## MgMnO2 in Cm, on the lattice of MgCoO2
PBE results
net magnetization: 0.0 μB/atom

## PdNi3 in Cmmm, biaxially strained by -2.4% in the (100) plane
PBEsol results
net magnetization: 0.6 μB/atom
measured: unstrained Ni0.75Pd0.25 (alloy, Fm-3m): saturation moment per atom 0.59 μB

## CrFeHgZn in P4mm, at 8 gigapascals
PBEsol results
remark: not the ground state
net magnetization: 1.3 μB/atom

## SrLaFeO4 in Cmcm
PBE+U results
net magnetization: 0.0 μB/atom

## TiVCSn in P3m1, with the lattice vectors of GeVCSn
PBEsol results
net magnetization: 0.8 μB/atom

## BaFe2ZrO6 in R3
LDA results
net magnetization: 0.0 μB/atom

## Fe2Ni3 in I4/mmm
r²SCAN results
net magnetization: 1.5 μB/atom
measured: Fe0.4Ni0.6 (alloy, Fm-3m): saturation moment per atom 1.45 μB

## FeCr2S2Se2 in C2/m
PBE results
net magnetization: 0.3 μB/atom

## CuMnSb in I-4m2, +2% (001) biaxial strain, out-of-plane dimension fixed
PBEsol results
net magnetization: 0.0 μB/atom

## Pb2RuNbO6 in P4/mcc
r²SCAN results
net magnetization: 0.1 μB/atom

## CuNdO2 in I41/amd
PBE+D3(BJ)+U results
net magnetization: 0.7 μB/atom

## Ca2FeTaO6 in P4/mmm
PBE results
net magnetization: 0.3 μB/atom

## MnV2SnO6 in P21/m
r²SCAN results
net magnetization: 0.1 μB/atom

## gamma′-NiFe3N
LDA results
net magnetization: 1.2 μB/atom
measured: saturation moment per atom 1.43 μB (powder)

## FePt2Ni in P4/mmm, +2% uniaxial strain along [001]
MS2 results
net magnetization: 1.2 μB/atom

## Nb2CrN3 in Immm
LDA results
net magnetization: 0.4 μB/atom

## Ti2VSnSe8 in P-3m1, -3.6% biaxial strain in the (0001) plane
LDA results
net magnetization: 0.1 μB/atom

## ReCrO3F2 in P21/m
r²SCAN results
net magnetization: 0.4 μB/atom

## W2VN3 in Immm, with the lattice vectors of Nb2VN3
PBEsol results
net magnetization: 0.2 μB/atom

## Mn6AuGaC2 in P4/mmm
r²SCAN results
net magnetization: 1.8 μB/atom

## SnFe3Mn4O12 in Im-3
PBE+U results
net magnetization: 0.0 μB/atom

## MnFeCo3Pt3 in P4mm, with the lattice vectors of MnFeCo3Ni3
WC results
net magnetization: 1.2 μB/atom

## BaMnF5 in P212121
PBE+U results
net magnetization: 0.6 μB/atom

## CaFeSn2O6 in Amm2, at 8 GPa
PBE results
net magnetization: 0.4 μB/atom